- NiRuCl6 [#5]: r²SCAN+U+rVV10 formation energy from the elements -0.82 eV atom⁻¹
- Zn11Sn3Ge4Sb2Te10 [#119]: r²SCAN+rVV10 theoretical density 5.66 g/cm^3, formation energy ΔE_cp relative to the most competing phases 18 meV/atom, atomization energy per atom 2.86 eV atom⁻¹
- Pa2Sn4O9 [#1]: DFT (r2SCAN) net spin moment 0.00 Bohr magnetons per atom
- K4CdSbP [#160]: DFT (r2SCAN) theoretical density 2.47 g/cm^3, formation energy ΔE_cp relative to the most competing phases 21 meV/atom, atomization energy per atom 2.00 eV atom⁻¹
- MnAlF7 [#5]: r²SCAN+U (remark: the magnetic order is undecided) net spin moment 0.33 Bohr magnetons per atom
- Cr4Sb2P3 [#12]: r²SCAN+rVV10 net spin moment 0.00 Bohr magnetons per atom
- (1 1 0)-oriented Li4C3 surface [#12]: DFT (r2SCAN) valence band maximum below the vacuum level 2.29 eV
- BiSbSe3 [#11]: r²SCAN+rVV10 bulk elastic modulus 28 GPa
- La2NiCoO6 [#14]: r²SCAN+U site magnetic moment (max.) 1.54 μB, μ_0M 0.30 T, FM stabilisation energy against the most favourable competing order 48 meV per magnetic atom
- Mg2CoSe3 [#10]: r²SCAN+rVV10 formation energy from the elements -0.98 eV atom⁻¹
- BiAuHfTe4 [#12]: r²SCAN+rVV10 calculated band gap 0.70 eV
- Fe2AgGe [P-3]: DFT (r2SCAN) (remark: the magnetic order is undecided) site magnetic moment (max.) 2.79 μB, μ_0M 0.98 T, absolute value of the spin polarization at E_F 9 %, FM stabilisation energy against the most favourable competing order 2 meV per magnetic atom
- Cs2HgPb [Cmcm]: HSEsol atomic volume 45.9 Å³/atom
- MnAuSi2 [#1]: DFT (r2SCAN) formation energy from the elements -0.12 eV atom⁻¹
- SiO2 [#12]: r²SCAN+U+rVV10 shear modulus μ 27.3 GPa, elastic modulus 64.4 GPa; vs experiment: SiO2 (amorphous, silica glass): Young's modulus 69 GPa (fibre); SiO2 (amorphous, vitreous): shear modulus 31 GPa (298 K)
- Ni7B [#127]: DFT (r2SCAN) theoretical density 8.90 g/cm^3, formation energy ΔE_cp relative to the most competing phases 36 meV/atom, atomization energy per atom 4.93 eV atom⁻¹, density of states at the Fermi energy 0.98 per eV per atom
- Ni2NbO5 [P2/c]: r²SCAN+U site magnetic moment (max.) 1.71 μB, μ_0M 0.00 T, FM stabilisation energy against the most favourable competing order -34 meV per magnetic atom
- Li2Cu2O3 [#58]: DFT (r2SCAN) theoretical density 4.65 g/cm^3, formation energy ΔE_cp relative to the most competing phases 52 meV/atom, atomization energy per atom 4.06 eV atom⁻¹
- alpha-ZrNI [#59]: r²SCAN+rVV10 theoretical density 5.30 g/cm^3, formation energy ΔE_cp relative to the most competing phases -130 meV/atom, atomization energy per atom 5.74 eV atom⁻¹; vs experiment: density 5.31 g/cm³ (FeOCl type, X-ray density, X-ray powder diffraction)
- SiBCP [#160]: DFT (r2SCAN) calculated band gap 0.98 eV
- Ba2Sm2Fe4O11 [#123]: DFT (r2SCAN) atomic volume 12.6 Å³/atom; vs experiment: Ba2Sm2Fe4O11 (Pmna): volume 12.64 Å³/atom (diffraction)
- PoTeSe [Pmn21], (105) surface: r²SCAN+rVV10 (remark: may be polar) surface energy γ 0.34 J m⁻²
- (10-14)-oriented double perovskite La2MgGeO6 surface: DFT (r2SCAN) surface energy γ 1.22 J m⁻²
- Cu2PdGeO5 [#2]: r²SCAN+U theoretical density 6.71 g/cm^3, formation energy ΔE_cp relative to the most competing phases 20 meV/atom